## Ga1 N1, +3.6% biaxial strain in the (0001) plane, other dimensions held
HSE06@PBE results
theoretical E_g^dir: 2.296 eV
experiment: unstrained Ga1 N1 (2H, P63mc): band gap = 3.39 eV (300 K)

## ordered AlP₀.₅As₀.₅ (space group Cc, no. 9)
PET-OMAD-S (machine-learned potential) results
compression modulus: 76 GPa

## Mg1 O6 Sn5 (space group Cm, no. 8), +2.4% uniaxial strain along [010], other dimensions held
DFT (PBE) results
nearest-neighbor distance averaged over all atoms: 2.151 angstrom
shortest Sn–neighbor distance in the first coordination shell: 2.242 angstrom
maximum first-shell bond length around tin: 2.298 angstrom

## Ag1 Lu1 V1 (space group Fmm2, no. 42)
DFT (PBE) results
DOS near E_F (about ±0.4 eV): 0.756 states/eV per atom
largest local spin magnetic moment μ_spin: 2.123 μB

## AlIn3P4 (space group Cm)
HSE06@PBE results
theoretical E_g^dir: 1.871 eV
experiment: AlIn3P4 (alloy, P63mc): band gap = 2.05 eV (nanostructure, 300 K, cathodoluminescence)

## fluorite-type NiSi₂
DFT (PBE) results
formation energy from the elements: -0.35 eV per atom
experiment: formation enthalpy = -87.7 kJ/mol (thermochemical value of Oelsen and Samson-Himmelstjerna)

## ordered KO₃Br₀.₅Cl₀.₅ (space group R3m, no. 160), +1.2% uniaxial strain along [1-100]
DFT (PBEsol) results
direction-averaged hole mass m_h (harmonic mean): 2.095 m_e
strain energy E_s: 0.243 meV/atom
stress along the uniaxial loading direction (positive for tension): 0.359 GPa

## Al6 Cu2 Mo2 Ta1 (space group Cm, no. 8), +0.8% biaxial strain in the (001) plane
DFT (PBE) results
atomic volume: 15.2 Å3/atom

## Fe1 Mn1 Ni9 Pt1 (space group Amm2, no. 38)
PET-OMat-S (machine-learned potential) results
formation energy from the elements: -0.09 eV per atom

## wilkmanite (Ni3Se4) (space group C2/m), +3% biaxial strain in the (010) plane
SevenNet-0 (machine-learned potential) results
strain energy E_s: 5.905 meV/atom
average in-plane normal stress (+ tensile, − compressive): 1.752 GPa

## F6 Na1 Tl1 Zn2 (space group Pmm2, no. 25), at 2.5 GPa
DFT (PBE) results
remark: doubtful
direction-averaged hole mass m_h (harmonic mean): 1.579 m_e

## RuNbO4 (space group Cmmm)
DFT (PBE) results
DOS near E_F (about ±0.2 eV): 0.673 states/eV per atom
spin polarization near the Fermi level: -20.13 %
largest local spin magnetic moment μ_spin: 0.265 μB